Computed values

| Formula | Space group | Case | Functional | Remark | Result | experiment |
|---|---|---|---|---|---|---|
| Zr5Ru3 | P4/mmm | -1.5% uniaxial strain along [110] | HSE | - | DOS within ~0.2 eV of E_F 0.523 states/eV per atom; strain energy E_s 2.295 meV per atom; σ (uniaxial, tension positive) -2.746 GPa | - |
| In6Al2O | Fm-3m, no. 225 | - | HSE03 | without LO-TO splitting | maximum zone-center phonon frequency (no LO-TO splitting) 177 cm-1 | - |
| YAgO2 | P63/mmc, no. 194 | at 12 GPa | r²SCAN | doubtful: two programs disagree under PBEsol | optical anisotropy Δn (n_e − n_o) -0.098 | - |
| TiSnPtSe6 | P3m1, no. 156 | biaxial ε_∥ = +2.4%, (0001) plane | SCAN+rVV10 | - | DOS within ~0.2 eV of E_F 0.197 states/eV per atom; strain energy E_s 11.94 meV per atom; average in-plane stress (tensile positive) 3.237 GPa | - |
| B19 WIr | Pmma, no. 51 | biaxial ε_∥ = -0.75%, (100) plane | SCAN | - | average volume per atom 14 A^3/atom | unstrained WIr (Pmma): volume 14.78 Å³/atom (diffraction) |
| YGaF6 | Fm-3m, no. 225 | - | DFT-LDA | - | ⟨ε_∞⟩ 2.067; zero-frequency electronic refractive index (directional average) 1.438; optical anisotropy Δn (n_e − n_o) 0.000 | - |
| GeIrF6 | R-3, no. 148 | - | r²SCAN | - | lowest ω_opt(Γ) (< 0 if imaginary) 125.6 cm-1 | - |
| InAl3P3Sb | P3m1, no. 156 | - | DFT-LDA | - | lowest ω_opt(Γ) (< 0 if imaginary) 47.13 cm-1 | - |
| Hg3STe2 | Imm2, no. 44 | with the lattice vectors of Cd3STe2 | HSE | - | calculated E_g 0.0 eV | - |
| Mg2CdZn3Se6 | P3m1, no. 156 | with the lattice vectors of Mg2CdZn3S6 | GGA-PBEsol | - | lowest ω_opt(Γ) (< 0 if imaginary) -27.03 cm-1; ⟨ε_∞⟩ 6.336; zero-frequency electronic refractive index (directional average) 2.517; optical anisotropy Δn (n_e − n_o) 0.001 | - |
| KCl2 | C2/m, no. 12 | - | GGA-PBEsol | - | lowest ω_opt(Γ) (< 0 if imaginary) 39.02 cm-1 | - |
| CaBiAsO6 | P312, no. 149 | biaxial ε_∥ = +0.5%, (11-20) plane | r²SCAN | - | static dielectric constant κ 11 | - |
| 27R-silicon carbide | - | ε_[1-100] = +1.5%, uniaxial | HSE | - | ⟨ε_⊥⟩ -0.208 % | - |
| RhPdZnGa | P4mm, no. 99 | - | BEEF-vdW | - | ΔH_f -0.6 eV/atom | - |
| Sc3As2S | Immm, no. 71 | biaxial ε_∥ = -2%, (100) plane | r²SCAN | doubtful: the average over energy may be far from the value at the Fermi level itself, and can even change the other way | DOS within ~0.2 eV of E_F 0.286 states/eV per atom | - |
| MgCdZnO3 | P-3m1, no. 164 | - | SevenNet-l3i5 (machine-learned potential) | - | average volume per atom 11 A^3/atom | - |